compound & symmetry & case & expt. & theory & remark & result \\
\hline
ordered AuBr0.5I0.5 & Amm2 & (010) plane strained biaxially by +1% & - & PBE+D3 & doubtful: it includes the strain energy of another functional's geometry & strain-induced change in total energy 1.766 meV per atom \\
TiTa2W3 & P2/m & (100) plane strained biaxially by -1.2% & - & PET-MAD-S 1.6 (machine-learned potential) & - & strain-induced change in total energy 4.244 meV per atom; average of the two in-plane principal stresses (tension taken as positive) -3.456 GPa \\
Lu2Zn17 & R-3m & - & - & DFT (PBE) & - & density of states N(E) averaged over approximately EF ± 0.4 eV 0.243 states/eV per atom \\
PdSeS & P2_1/c & - & PdSeS (alloy, Pbca): band gap = 0.65 eV & rVV10 & - & computed Eg 0.00 eV \\
Cr2AlB2 & Cmmm & - & - & DFT (PBEsol) & - & density of states N(E) averaged over approximately EF ± 0.2 eV 0.475 states/eV per atom \\
AuCu3-type YIn3 & - & - & - & CHGNet 0.3.0 (machine-learned potential) & - & G_Hill 5.10 GPa; polycrystalline Young's modulus (Hill) 14.79 GPa; elastic stiffness c11 53.79 GPa; elastic stiffness c12 45.45 GPa; elastic stiffness c44 5.84 GPa; Poisson's ratio (Voigt–Reuss–Hill average) 0.449 \\
cubic cadmium telluride & - & - & volume = 34.01 Å³/atom (diffraction) & PBEsol+D3 & - & average volume per atom 32.8 Å^3/atom \\
ordered In0.5Ga1.5O3 & Cm & +2.4% [001] uniaxial strain & - & DFT (PBE) & - & cell length a 12.66 Å; lattice parameter b 3.174 Å; c lattice constant 6.154 Å; crystallographic density Dx 5.806 g cm⁻³; average distance from each atom to its closest neighbor 1.918 Å; d_min(O–first shell) 1.856 Å \\
BiTaC2 & P6_3mc & - & - & PET-OMAD-S+D3(BJ) (machine-learned potential) & doubtful: it relaxed to a cell whose proportions differ from the given one's by over 8%; without LO-TO splitting & highest phonon wavenumber at q = 0 (without LO–TO splitting) 766 cm-1 \\
tetradymite-type Sb2SeTe2 & - & - & volume = 30.32 Å³/atom (302 K, diffraction) & DFT-LDA & - & average volume per atom 29.2 Å^3/atom \\
ordered Sn0.25Ge0.125Si0.625 & Pm & - & - & r²SCAN+rVV10 & doubtful: it includes the strain energy of another functional's geometry & E_f 0.15 eV atom⁻¹ \\
Co3Ni3P2As4 & Cm & (010) plane strained biaxially by +0.8% & - & MACE-MPA-0 (machine-learned potential) & - & average volume per atom 13.5 Å^3/atom \\